Calculated properties

At the PET-OMat-S (machine-learned potential) level, WCrO6 (P4/mmm, no. 123) (at 12 GPa) shows a mean atomic volume of 13 A^3/atom. At the LDA level, alpha-germanium monotelluride (R3m, no. 160) shows a mean atomic volume of 26 A^3/atom. In the lab, GeTe (Fm-3m) shows a volume of 27.27 Å³/atom (diffraction). At the PET-OMAD-S+D3(BJ) (machine-learned potential) level, HgZnS2 (P3m1) (-0.5% biaxial strain in the (10-10) plane) shows a mean atomic volume of 21 A^3/atom. According to PBE, Cd3CTe (Pmmm, no. 47) (at 1 GPa) has a mean atomic volume of 23 A^3/atom. According to MACE-MPA-0+D3(BJ) (machine-learned potential), ScAl3N4 (Pm-3m, no. 221) has a mean atomic volume of 9 A^3/atom. According to r2SCAN, Zr2CN (P4/mmm, no. 123) (under uniaxial strain of +1.5% in the [001] direction) has a mean atomic volume of 13 A^3/atom. At the TPSS level, niobium mononitride (Fm-3m, no. 225) (remark: doubtful: the pseudopotential, basis or grid may have caused an error) shows a mean atomic volume of 11 A^3/atom. Measurements on NbN (Fm-3m) find a volume of 10.57 Å³/atom (diffraction). According to r2SCAN, HfPtGe2 (Pmn21, no. 31) ((001) plane strained biaxially by +1%) has a mean atomic volume of 18 A^3/atom. At the PET-OMat-S (machine-learned potential) level, ZrTiSe4 (P2/c, no. 13) shows a mean atomic volume of 26 A^3/atom. In experiments on ZrTiSe4 (P2/m), the volume is 23.13 Å³/atom (diffraction). According to PET-OMat-S (machine-learned potential), KLiSnN2 (P-4m2) (-0.5% biaxial strain in the (100) plane) has a mean atomic volume of 17 A^3/atom. According to PET-MAD-S 1.6 (machine-learned potential), rubidium fluoride (P63/mmc, no. 194) has a mean atomic volume of 27 A^3/atom. When RbF (Fm-3m) is measured, the volume is 22.43 Å³/atom (diffraction). At the SevenNet-l3i5 (machine-learned potential) level, GeSiO4 (C2, no. 5) ((001) plane strained biaxially by -0.8%) shows a mean atomic volume of 16 A^3/atom. According to PBEsol, Mg3ZnO4 (Imm2, no. 44) (under uniaxial strain of +1% in the [100] direction) has a mean atomic volume of 11 A^3/atom. According to optB88-vdW, MgVAsO6 (Cm, no. 8) (at 3 GPa) has a mean atomic volume of 11 A^3/atom. According to PBEsol, BaSr2S3 (P-3m1) has a mean atomic volume of 28 A^3/atom. At the MACE-MPA-0 (machine-learned potential) level, LiAgB2C2 (P-3m1, no. 164) shows a mean atomic volume of 9 A^3/atom. At the EAM (force field) level, PtCu5Al2 (R-3m, no. 166) (at 6 GPa) shows a mean atomic volume of 12 A^3/atom. According to WC, B2 TiZn (Pm-3m) has a mean atomic volume of 15 A^3/atom. At the SevenNet-l3i5+D3(BJ) (machine-learned potential) level, Al2TeSe (R3m) shows a mean atomic volume of 29 A^3/atom. At the LDA level, layered hexagonal scandium mononitride shows a mean atomic volume of 13 A^3/atom. In experiments on ScN (Fm-3m), the volume is 10.94 Å³/atom (diffraction). According to RPBE, SnS (F-43m) has a mean atomic volume of 36 A^3/atom. Experiment gives SnS (Pnma) a volume of 24.19 Å³/atom (diffraction). At the PBEsol level, Tl2SiF6 (Fm-3m) shows a mean atomic volume of 17 A^3/atom. According to PET-OMat-S (machine-learned potential), La2Pd4Ga3Al3 (P6/mmm, no. 191) ((10-10) plane strained biaxially by -1%) has a mean atomic volume of 19 A^3/atom. According to SCAN, CdSc2S4 thiospinel has a mean atomic volume of 22 A^3/atom. At the PBEsol level, yavapaiite-type BaGeP2O8 (under uniaxial strain of -2% in the [100] direction) shows a mean atomic volume of 13 A^3/atom. In the lab, unstrained BaGeP2O8 (C2/m) shows a volume of 12.95 Å³/atom (293 K, diffraction). According to LDA, Hf3ZrN4 (C2/m, no. 12) has a mean atomic volume of 11 A^3/atom. According to PET-OMat-S+D3(BJ) (machine-learned potential), GeSnS3Se (P3m1, no. 156) has a mean atomic volume of 22 A^3/atom. At the MACE-MPA-0 (machine-learned potential) level, Zr2Ti3N5 (C2/m) shows a mean atomic volume of 11 A^3/atom. At the MACE-MPA-0 (machine-learned potential) level, ZrW2 (Fd-3m) shows a mean atomic volume of 19 A^3/atom. When ZrW2 (Fd-3m) is measured, the volume is 18.40 Å³/atom (diffraction). According to optB88-vdW, 2H-tungsten(IV) selenide has a mean atomic volume of 21 A^3/atom. When it is measured, the volume is 20.26 Å³/atom (diffraction). At the MACE-MPA-0 (machine-learned potential) level, tetragonal cuprous mercuric iodide ((100) plane strained biaxially by -2.4%) shows a mean atomic volume of 35 A^3/atom. When unstrained Cu2HgI4 (I-42m) is measured, the volume is 32.45 Å³/atom (diffraction). According to PET-OMat-S (machine-learned potential), TiNb2N3 (P-3m1) has a mean atomic volume of 11 A^3/atom.